First-principles data

Compound & Symmetry & System & Method & Remark & Result & experimental value \\
\hline
monoclinic AsCdClO2 & P21/m & - & GGA-PBEsol & - & average ε_∞ 4.561; long-wavelength index of refraction (isotropic average) 2.136 & - \\
trigonal Al3AsGaSb3 & P3m1 & - & HSE & - & calculated electronic band gap 0.3 eV & - \\
rhombohedral BiP2RbZn4 & R-3m & - & SOGGA & - & formation energy from the elements -0.1 eV per atom & - \\
rhombohedral Cd2Hg2SeTe3 & R3m & - & SCAN & doubtful: it includes the strain energy of another functional's geometry & formation energy from the elements -0.3 eV per atom & - \\
tetragonal AlCu2W & P4mm & - & EAM (force field) & without LO-TO splitting & highest phonon wavenumber at q = 0 (without LO–TO splitting) 264 cm⁻¹ & - \\
triclinic Ag2S3SeSiSr & P1 & - & HSE & - & formation energy from the elements -1.0 eV per atom & - \\
trigonal Co2Sn3 & P-3m1 & - & DFT-LDA & - & softest optical mode frequency at q = 0 (negative if unstable) 102.0 cm⁻¹ & - \\
monoclinic GeSi8Sn & Cm & - & r²SCAN & - & formation energy from the elements 0.1 eV per atom & - \\
D022 TaNi3 & I4/mmm & - & SevenNet-0 (machine-learned potential) & - & cell volume per atom 12 Å³/atom & volume 12.26 Å³/atom (diffraction) \\
NbTi3Sb2P2 & P3m1 & - & r²SCAN & - & cell volume per atom 18 Å³/atom & - \\
alpha-CdO4S & - & under an applied pressure of 2 GPa & PET-OMAD-S (machine-learned potential) & - & cell volume per atom 12 Å³/atom & CdO4S (Pmn21) at ambient pressure: volume 12.12 Å³/atom (diffraction) \\
tetragonal Cl4Cs2Yb & I4/mmm & - & HSE & - & unit-cell parameter c 17.42 Å; ρ_calc 3.708 g/cc & - \\
ScLiO2 & R-3m & - & DFT-LDA & doubtful: it includes the strain energy of another functional's geometry & formation energy from the elements -3.2 eV per atom & - \\
orthorhombic CoGe2 & Cmce & under biaxial strain of -0.75% in the (001) plane & r²SCAN & - & cell volume per atom 14 Å³/atom & - \\
orthorhombic N4TiVZr2 & Cmmm & - & mTASK & doubtful & DOS within ~0.2 eV of E_F 0.209 states/eV per atom; spin polarisation of the electronic states near the Fermi level -71.01 %; largest single-site spin moment (m_max) 2.382 μ_B & - \\
monoclinic Br2HgI2Ti2 & C2/m & - & r²SCAN & without LO-TO splitting & highest phonon wavenumber at q = 0 (without LO–TO splitting) 295 cm⁻¹ & - \\
orthorhombic AlN3Sc2 & Pmmn & - & PET-OMAD-S (machine-learned potential) & - & Voigt–Reuss–Hill shear modulus 153.3 GPa; VRH-averaged elastic modulus E 372.0 GPa; Poisson's ratio (Voigt–Reuss–Hill average) 0.213; longitudinal sound speed in the polycrystalline material 9.894 km/s; speed of sound (shear waves, polycrystal) 5.972 km/s; θ_D from elastic constants 905.4 K & - \\
tetragonal CoIn5La & P4/mmm & - & DFT-LDA & - & softest optical mode frequency at q = 0 (negative if unstable) 64.07 cm⁻¹ & - \\
cubic F6FeTa & Fm-3m & - & r²SCAN & doubtful: the run may have ended in a false, metastable or unconverged electronic or spin state & softest optical mode frequency at q = 0 (negative if unstable) -726.4 cm⁻¹ & - \\
orthorhombic Ba4S2SeTe & Pmmm & under uniaxial strain of +1.5% in the [001] direction, other dimensions fixed & HSE & - & calculated minimum direct band gap 2.673 eV & - \\
epsilon1-Cu3Ge & - & under biaxial strain of +2% in the (010) plane & GGA-PBEsol & - & DOS within ~0.2 eV of E_F 0.281 states/eV per atom; direction-averaged in-plane stress σ_ip (positive for tension) 3.679 GPa & - \\
rhombohedral Bi2LaNaO6 & R3 & - & GGA-PBEsol & - & formation energy from the elements -1.7 eV per atom & - \\
tetragonal Cu3Ti & I4/mmm & fixed TiAl3 cell & MACE-MPA-0 (machine-learned potential) & - & softest optical mode frequency at q = 0 (negative if unstable) 49.66 cm⁻¹ & - \\
Ba2Au4ZnGaIn2 & C222 & - & HSE12s & - & cell volume per atom 25 Å³/atom & - \\
rhombohedral LaPSSc & R3m & - & r²SCAN & - & (ρλ)_ab 17.59 10⁻¹⁶ Ω m²; bulk resistivity × MFP, c direction 16.10 10⁻¹⁶ Ω m² & - \\
tetragonal Ba2Ca2OSb2 & I4/mmm & - & GGA-PBEsol & doubtful & c-axis lattice thermal conductivity at 300 K 1.340 W/m·K & - \\
rhombohedral Li4Sb2Sr & R-3m & - & PET-MAD-S 1.6 (machine-learned potential) & without LO-TO splitting & highest phonon wavenumber at q = 0 (without LO–TO splitting) 381 cm⁻¹ & - \\
In3Ga3As4Sb2 & P3m1 & - & GGA-PBEsol & - & compression modulus 55 GPa & - \\
triclinic BaHfSe3 & P-1 & - & r²SCAN & - & electron effective mass m* 0.29 m₀ & - \\
monoclinic AlNbO4 & C2/m & +2% biaxial strain in the (001) plane & GGA-PBEsol & - & E_strained − E_unstrained 10.75 meV/atom; direction-averaged in-plane stress σ_ip (positive for tension) 7.056 GPa & - \\
InGa3P3As & R3m & -1.5% biaxial strain in the (0001) plane & GGA-PBEsol & - & cell volume per atom 21 Å³/atom & - \\
BaIrF6 & R-3m & -0.75% biaxial strain in the (11-20) plane & r²SCAN & - & lattice parameter a 7.474 Å; unit-cell parameter c 7.196 Å; ρ_calc 6.288 g/cc; avg. NN distance r_NN 2.042 Å; shortest Ba–X distance (X in the first shell) 2.753 Å; first-shell Ba bond distance (max.) 2.858 Å & - \\